DFT results

- Hf2CSe (P63/mmc), +1.6% biaxial strain in the (0001) plane: PET-MAD-S 1.6 (machine-learned potential) energy relative to the unstrained cell 7.933 meV/atom, mean in-plane stress, positive in tension 4.963 GPa
- orthorhombic TaIrCo2 (Amm2, orthorhombic): MACE-MPA-0 (machine-learned potential) bulk modulus 272 GPa
- orthorhombic Ru3Pd3Al5Sn (Cmm2, orthorhombic): PBEsol volume 14.2 Å³/atom
- FePt2Zn (P4/mmm): PBEsol+DMFT largest lasting moment of a d shell in the paramagnet 2.708 μB, largest instantaneous moment of a d shell 2.891 μB
- Ga5Sb2AsTe3 (Pmm2): LDA (remark: doubtful: it includes the strain energy of another functional's geometry) energy of formation -0.21 eV/atom
- Cs2PoI6 (Fm-3m), +1.5% biaxial strain in the (110) plane: PET-MAD-S 1.6 (machine-learned potential) energy relative to the unstrained cell 1.442 meV/atom, mean in-plane stress, positive in tension 0.317 GPa
- hexagonal HfSTe (P-6m2, hexagonal): PET-OMat-S (machine-learned potential) (remark: doubtful: it includes the strain energy of another functional's geometry) energy of formation -0.98 eV/atom
- alpha-NaHg, 1 GPa: r2SCAN density of states within about 0.4 eV of the Fermi level 0.361 states/eV per atom
- cubic Ru2FeAl (Fm-3m, cubic), biaxial ε∥ = +0.8%, (110) plane: HSE06 (remark: not the ground state) net moment 0.80 μB/atom
- orthorhombic ZnBe4SeTe4 (Imm2, orthorhombic): r2SCAN energy of formation -0.54 eV/atom
- monoclinic Mg3S2Se (Cc, monoclinic): r²SCANh calculated band gap 4.29 eV
- Al7N2P2As3 (Cm), on the lattice of Ga7N2P2As3: RS-DDH calculated band gap 1.68 eV
- hexagonal Ti2TaC (P63/mmc, hexagonal), 20 GPa: rev-vdW-DF2 density of states within about 0.2 eV of the Fermi level 0.827 states/eV per atom
- BaS (Pm-3m), at 6 GPa: HLE17 mean electron mass 0.43 m_e
- orthorhombic Hf2Pt3Cu3 (Pmmm, orthorhombic), 6 GPa: r2SCAN calculated band gap 0.00 eV
- tetragonal Ni8N (P42/mnm, tetragonal): r2SCAN density of states within about 0.4 eV of the Fermi level 0.990 states/eV per atom, spin polarisation near the Fermi level -50.11 %, largest spin moment on one atom 0.779 μB
- Y2Mn3CoSi4 (P-4m2): PBEsol+SOC net moment 0.48 μB/atom
- Pt3Zn2Sn (P-3m1): rMS-RPBEl volume 15.4 Å³/atom
- hexagonal indium phosphide (P63/mmc, hexagonal): HSE12s calculated band gap 0.00 eV; vs observed: InP (phase not stated): band gap 1.35 eV (direct, unstrained)
- C6H4FNO (P21): HSE06+D3(BJ) calculated smallest direct gap 1.921 eV
- La3Au3Al4Ga2 (Cm): PBEsol volume 21.8 Å³/atom
- orthorhombic IrCuAl2 (Cmme, orthorhombic): HSE12s+SOC calculated band gap 0.00 eV
- trigonal LaErLi2Si2 (P-3m1, trigonal): PET-OMat-S (machine-learned potential) bulk modulus 60 GPa
- monoclinic C8H32B6CrO2 (P21/c, monoclinic), 1.5 GPa: rVV10 (remark: not the ground state; doubtful: the cells may be in different spin or electronic states, so their differences needn't come from the stated change) volume 7.5 Å³/atom; vs observed: C8H32B6CrO2 (P21/c) at ambient pressure: volume 8.84 Å³/atom (193 K, diffraction)